| crystal | symmetry | case | experiment | method | remark | result |
|---|---|---|---|---|---|---|
| Ti3Cr2N5 | Immm | (001) surface, 14.6 Å film | - | DFT (r2SCAN) | - | electron work function 3.36 eV |
| CaIn2Ir4Sn4 | I-42m | (001) surface, 14.5 Å film | - | SevenNet-l3i5 (machine-learned potential) | - | surface energy 0.65 J/m2 |
| A15 Mo₃Ge | - | Nb_{Ge} center, 1 of 8 replaced | - | DFT (r2SCAN) | - | DOS within ~0.4 eV of EF 0.535 states/eV per atom |
| (100)-oriented Pt₅Ag₆ surface | C2/m, no. 12 | 9.1 Å thick film | - | DFT (r2SCAN) | - | average nearest-neighbor distance 2.744 angstrom; film thickness (nucleus to nucleus) 8.097 angstrom; shortest interatomic distance 2.720 angstrom |
| beta-platinum dioxide | Pnnm, no. 58 | Hᵢ⁰ center, 24-atom supercell | PtO2 (P-3m1): band gap 1.8 eV (nanostructure, quoted from Jin et al.) | DFT (LDA) | - | computed largest gap near EF 0.442 eV; computed E_gap (HOMO-LUMO) 0.000 eV |
| (112̄0)-oriented YSc₂N surface | R3̄m, no. 166 | 8.1 Å thick film | - | DFT (r2SCAN) | - | electron work function 3.11 eV |
| Mn3Fe3PtCo | P4mm | - | - | DFT (PBEsol) | doubtful | DOS within ~0.4 eV of EF 1.272 states/eV per atom; degree of spin polarisation around EF 1.02 %; largest atomic spin magnetic moment 1.798 Bohr magnetons |
| (112̄0)-oriented RhCoPt₂ surface | R3̄m, no. 166 | 8.1 Å thick film | - | DFT (r2SCAN) | - | magnetization M 1.09 μB/atom |